As measured, unstrained Te (trigonal, P3121) has a highest zone-centre phonon of 140 cm⁻¹ (300 K, Raman scattering). Calculations on trigonal Te in P3221 (+2.4% uniaxial strain along [0001]) with rev-vdW-DF2 (remark: without LO-TO splitting) yield a highest optical phonon frequency at Γ of 118 1/cm.

With MEAM (force field), we obtain for rock-salt TiN in Fm-3m (+0.5% uniaxial strain along [110]) (remark: without LO-TO splitting) a highest optical phonon frequency at Γ of 548 1/cm.

With SevenNet-l3i5 (machine-learned potential), we obtain for SrPbNbTiO6 in I-4 (remark: without LO-TO splitting) a highest optical phonon frequency at Γ of 678 1/cm.

With PET-OMat-S (machine-learned potential), we obtain for rhombohedral Ga4As3 in #166 (remark: without LO-TO splitting) a highest optical phonon frequency at Γ of 145 1/cm.

Calculations on hexagonal Ta2MoCN2 in #187 with PET-OMat-S (machine-learned potential) (remark: without LO-TO splitting) yield a highest optical phonon frequency at Γ of 690 1/cm.

In the lab, unstrained BaTiO3 (P4mm) shows a highest zone-centre phonon of 519 cm⁻¹ (polycrystal, Raman). Calculations on tetragonal BaTiO3 in P4mm (-1% uniaxial strain along [001]) with DFT-PBEsol (remark: without LO-TO splitting) yield a highest optical phonon frequency at Γ of 511 1/cm.

Measurements on CaSe (Fm-3m) find a highest zone-centre phonon of 168 cm⁻¹ (single crystal, infrared reflection). Calculations on rock salt CaSe in #225 with DFT-PBE (remark: without LO-TO splitting) yield a highest optical phonon frequency at Γ of 169 1/cm.

Experimentally, Rb2SnCl6 (Fm-3m) has a highest zone-centre phonon of 318 cm⁻¹ (at room temperature, by Raman spectroscopy, on small crystals). Calculations on vacancy-ordered double perovskite Rb2SnCl6 in Fm-3m (-1.5% uniaxial strain along [110]) with DFT-r2SCAN (remark: without LO-TO splitting) yield a highest optical phonon frequency at Γ of 309 1/cm.

Calculations on rhombohedral ordered Sc0.5Ga0.5N in #166 (-1% biaxial strain in the (0001) plane) with DFT-PBE (remark: without LO-TO splitting) yield a highest optical phonon frequency at Γ of 632 1/cm.

With PET-OMat-S (machine-learned potential), we obtain for CoNiSi2 in P4/mmm (-3.6% biaxial strain in the (100) plane, other dimensions held) (remark: without LO-TO splitting) a highest optical phonon frequency at Γ of 430 1/cm.

With PET-OMat-S (machine-learned potential), we obtain for tetragonal Hf2Au in #139 (remark: without LO-TO splitting) a highest optical phonon frequency at Γ of 163 1/cm.

As measured, unstrained CuInO2 (3-layer polytype, R-3m) has a highest zone-centre phonon of 678 cm⁻¹ (powder, Raman). With DFT-PBE, we obtain for delafossite CuInO2 (+2.25% biaxial strain in the (0001) plane, other dimensions held) (remark: without LO-TO splitting) a highest optical phonon frequency at Γ of 596 1/cm.

Experimentally, LiH (Fm-3m) has a highest zone-centre phonon of 592.4 cm⁻¹. Calculations on cubic LiH in #225 with DFT (LDA) (remark: without LO-TO splitting) yield a highest optical phonon frequency at Γ of 656 1/cm.

In experiments on Sn (diamond cubic (alpha-Sn), Fd-3m), the highest zone-centre phonon is 198 cm⁻¹ (film, 300 K, Raman spectroscopy). Calculations on α-Sn with DFT-PBE (remark: without LO-TO splitting) yield a highest optical phonon frequency at Γ of 173 1/cm.

Calculations on rhombohedral Pb2TiSnO6 in #160 with MACE-MPA-0 (machine-learned potential) (remark: without LO-TO splitting) yield a highest optical phonon frequency at Γ of 720 1/cm.

With PET-MAD-S 1.6 (machine-learned potential), we obtain for orthorhombic TiW in #65 (+3.6% uniaxial strain along [001]) (remark: without LO-TO splitting) a highest optical phonon frequency at Γ of 213 1/cm.

With DFT-PBE, we obtain for VWSi2 in Pmmm (remark: without LO-TO splitting) a highest optical phonon frequency at Γ of 405 1/cm.

With PET-OMat-S (machine-learned potential), we obtain for cubic YMnS3 in #221 (remark: without LO-TO splitting) a highest optical phonon frequency at Γ of 388 1/cm.

Calculations on rhombohedral InAlPBi in #160 (on the lattice of InAlPSb) with DFT-PBEsol (remark: without LO-TO splitting) yield a highest optical phonon frequency at Γ of 425 1/cm.

Calculations on trigonal Cd2PI in #156 (-2.4% biaxial strain in the (0001) plane) with DFT (LDA) (remark: without LO-TO splitting) yield a highest optical phonon frequency at Γ of 320 1/cm.

Calculations on L12 MgAg3 in Pm-3m with EAM (force field) (remark: without LO-TO splitting) yield a highest optical phonon frequency at Γ of 275 1/cm.

With DFT-PBEsol, we obtain for trigonal LaYS3 in #156 (+1% uniaxial strain along [11-20], other dimensions held) (remark: without LO-TO splitting) a highest optical phonon frequency at Γ of 284 1/cm.

With DFT-PBEsol, we obtain for ScAlN2 in R-3m (remark: without LO-TO splitting) a highest optical phonon frequency at Γ of 680 1/cm.

With DFT-PBEsol, we obtain for Sn3STe2 in P-3m1 (remark: without LO-TO splitting) a highest optical phonon frequency at Γ of 179 1/cm.